Formula  Symmetry  Case  observed  Method  Remark  E_vac − E_CBM [eV]
Mg3Se2S  Cmc21, orthorhombic  (010) face, 10.8 Å film  -  HSE06@PBE  -  3.16
ordered AgBr0.5I0.5  R3m, rhombohedral  (11-20) face, 6.7 Å film  -  PBEsol  -  3.84
SnSSe  Cm, monoclinic  ultrathin sheet, 2 layers  -  PBE+D3(BJ)  doubtful  5.33
InGaAlAs3  Imm2  (010) surface, 10.4 Å film  -  r2SCAN  -  4.15
zinc-blende GaP  F-43m  (110) surface, 9.6 Å film  electron affinity = 3.74 eV ((110) face, photoemission ionisation energy less the band gap)  LAK  -  4.15
Si  Ia-3, cubic  (110) face, 9.3 Å film, hydrogen-capped  -  r2SCAN  -  3.90
ZnSnO3  C2/m  (001) surface, 6.0 Å film  -  PBE  -  5.68
zinc-blende ZnS  F-43m  (110) surface, 5.7 Å film  electron affinity = 3.8 eV ((110) face, photoemission ionisation energy minus band gap)  RPBE  -  3.12
ordered NbAs0.5P0.5  Imm2, orthorhombic  (010) face, 3.4 Å film  -  rev-vdW-DF2  -  5.00
Al4P3N  -  sheet  -  HSE06  -  3.58
beta-Ga2O3  -  (100) face, 18.2 Å film  electron affinity = 4 eV (single crystal, (100) face, photoemission spectroscopy)  SCAN  -  4.94
In2Ga2AlAs5  R3m  (11-20) surface, 4.1 Å film  -  PBEsol  -  3.71